Bi2Te3 [R-3m], -0.8% biaxial strain in the (0001) plane
functional: LDA
energy difference ΔE with respect to the unstrained lattice: 0.935 meV atom⁻¹
average of the two in-plane principal stresses (tension taken as positive): -0.570 GPa

gallium(III) antimonide, +1.5% biaxial strain in the (110) plane, other dimensions held
functional: PET-OMat-S+D3(BJ) (machine-learned potential)
energy difference ΔE with respect to the unstrained lattice: 4.658 meV atom⁻¹
average of the two in-plane principal stresses (tension taken as positive): 1.700 GPa

BN2Sc [R-3m, #166]
functional: r2SCAN+D3(BJ)-ATM
remark: doubtful: the cell is unstable against strain in DFT
c11: 265.5 GPa
c12: 378.0 GPa
c13: 122.4 GPa
c33: 580.2 GPa
c44: -15.47 GPa

magnesium orthogermanate [P-3m1, #164]
functional: MACE-MPA-0 (machine-learned potential)
cell volume per atom: 11.4 Å³/atom
lab value: Mg2GeO4 (Fd-3m): volume 10.01 Å³/atom (diffraction)